Simulation summary

formula  symmetry  case  functional  remark  result  measured
Ga3Te4  I41/amd  Sn substituting for Ga (6-fold site), 1 in 12  r2SCAN meta-GGA  -  density of electronic states g(E) within roughly 0.4 eV on either side of the Fermi level 0.298 states/eV per atom  -
anatase (TiO2)  -  (110) slab, 5.3 Å film  LDA+U  -  conduction band minimum below the vacuum level 4.22 eV  TiO2 (anatase, I41/amd): electron affinity = 4.1 eV (conduction band minimum relative to vacuum)
Ga2TeSe  R3m  sheet, 3 layers  PBE+D3(BJ)  -  average nearest-neighbor distance ⟨dNN⟩ 2.512 Å; thickness d from the bottommost to the topmost atom 21.01 Å; mean interlayer distance 8.058 Å  -
RuCuAl4  R-3m  neutral Al antisite on the Ru site (Al_{Ru}), 24-atom cell  DFT-LDA  -  density of electronic states g(E) within roughly 0.4 eV on either side of the Fermi level 0.403 states/eV per atom  -
ordered Cd0.25Zn0.75O  P3m1  substitutional Cu impurity at the Zn site (Cu_{Zn}) (site 2 of 3), 1 in 12  PET-OMat-S (machine-learned potential)  -  substitutional energy 2.47 eV  -
ordered In0.5Ga0.5P0.5As0.5  P3m1  (11-20) slab, 8.1 Å film  HSEsol  -  conduction band minimum below the vacuum level 3.60 eV  -
β-SiC  -  substitutional Bi impurity at the Si site (Bi_{Si}), 1 in 16  HSE06 hybrid DFT  doubtful  cell spin magnetic moment 0.000 Bohr magnetons; maximum site-projected spin moment 0.000 Bohr magnetons  -
Li2CdSiGe2  R3m  -  DFT (PBE)  -  cell length a 4.347 Å; unit-cell parameter c 21.24 Å  -
epsilon-GaTe  -  substitutional Br impurity at the Te site (Br_{Te}) (site 1 of 2), 1 in 16  DFT-LDA  doubtful: it includes the strain energy of another functional's geometry  substitutional energy 0.06 eV  -
Sb2Te3  -  sheet  DFT (PBE)  -  electron band mass 0.11 m0  -
CaCdZn4Ge2  R-3m  neutral Ge vacancy (V_{Ge}), 32-atom cell, from the pure elements  DFT (PBE)  doubtful  defect formation enthalpy ΔHf 0.64 eV  -
Sr2PbSnO6  C2/m  -  DFT (PBE)  -  atomic volume 14.6 Å3/atom  -
double perovskite Ba2NiMoO6  -  -  DFT (PBE)  -  cell length a 8.105 Å  a = 8.049 Å (diffraction)
CSi3  R3m  (11-20) surface, 9.9 Å film  DFT-LDA  -  density of electronic states g(E) within roughly 0.2 eV on either side of the Fermi level 0.306 states/eV per atom  -
CoAgGe2  Pmc21  -  PET-OMat-S (machine-learned potential)  -  Hill shear modulus 33.30 GPa; Young's modulus (Voigt–Reuss–Hill average) 89.24 GPa; maximum zone-centre phonon frequency ω_max of the modelled cell 253.6 cm⁻¹  -
wurtzite MgO  -  -  r2SCAN meta-GGA  -  cell length a 3.285 Å; unit-cell parameter c 5.022 Å; volumetric mass density 2.852 g/cc; average nearest-neighbor distance ⟨dNN⟩ 1.968 Å; minimum interatomic distance 1.968 Å  MgO (Fm-3m): density = 3.58 g/cm³ (Irtran 5)
AgAu3  Pm-3m  -  DFT-LDA  -  volumetric mass density 17.61 g/cc; average nearest-neighbor distance ⟨dNN⟩ 2.856 Å; cell length a 4.039 Å; Ag–neighbour distance averaged over the 12 closest atoms 2.856 Å; Au–neighbour distance averaged over the 12 closest atoms 2.856 Å  -
SnCSi6  R3m  -  DFT-LDA  -  density of electronic states g(E) within roughly 0.4 eV on either side of the Fermi level 0.131 states/eV per atom  -
TaWSe4  C2/m  sheet, 2 layers  PBE+D3(BJ)  -  cleaving energy 0.62 J m-2  -
tetragonal SrTiO3  I4/mcm  (100) slab, 5.5 Å film  PET-OMAD-S (machine-learned potential)  -  E_surf 0.96 J m-2  -
willemite-II Si3N4  I-43d  substitutional Al impurity at the Si site (Al_{Si}), 8.33% Al  PBE0  -  theoretical energy gap between occupied and unoccupied states 0.000 eV; cell spin magnetic moment 1 Bohr magnetons; maximum site-projected spin moment 0.073 Bohr magnetons  -
β-HgS  F-43m  (110) surface, 4.2 Å film  r2SCAN meta-GGA  -  average nearest-neighbor distance ⟨dNN⟩ 2.475 Å; film thickness measured between the outermost atomic centers 2.454 Å; minimum interatomic distance 2.475 Å  -
Ti2CN  R-3m  -  PET-OMAD-S (machine-learned potential)  -  atomic volume 9.6 Å3/atom  -
InAlS3  R3c  -  PET-OMat-S (machine-learned potential)  -  frequency of the lowest Γ-point optical mode (negative values denote imaginary frequencies) 82.68 cm⁻¹  -
ilmenite KSbO3  -  (11-20) slab, 5.5 Å film  r2SCAN meta-GGA  -  theoretical band gap 2.96 eV  -
ThHf2O6  P-31m  neutral O vacancy, 27-atom cell, from the pure elements  r2SCAN+D3(BJ)-ATM  -  defect formation enthalpy ΔHf 7.23 eV  -
Co3NiSi8  Fmmm  substitutional Ru impurity at the Co site (Ru_{Co}) (site 2 of 2), 1 in 6  RPBE  doubtful: it includes the strain energy of another functional's geometry  substitutional energy 0.67 eV  -
MgTiO3  C2/m  (100) slab, 6.3 Å film  rigid-ion Morse (force field)  -  E_surf 0.67 J m-2  -
CoPdAs  Pnma  -  DFT (PBE)  -  ΔEf -0.29 eV/atom  -
WMo2AlN4  Cm  (010) slab, 4.6 Å film  DFT (PBE)  -  workfunction 3.61 eV  -
LiIr3  Imm2  (100) slab, 8.0 Å film  DFT-LDA  doubtful: it includes the strain energy of another functional's geometry  E_surf 3.04 J m-2  -
Mn2Fe3  Fmmm  (001) slab, 9.9 Å film  RPBE  -  density of electronic states g(E) within roughly 0.2 eV on either side of the Fermi level 1.337 states/eV per atom; spin polarization ratio near the Fermi energy 34.73 %; maximum site-projected spin moment 2.384 Bohr magnetons  -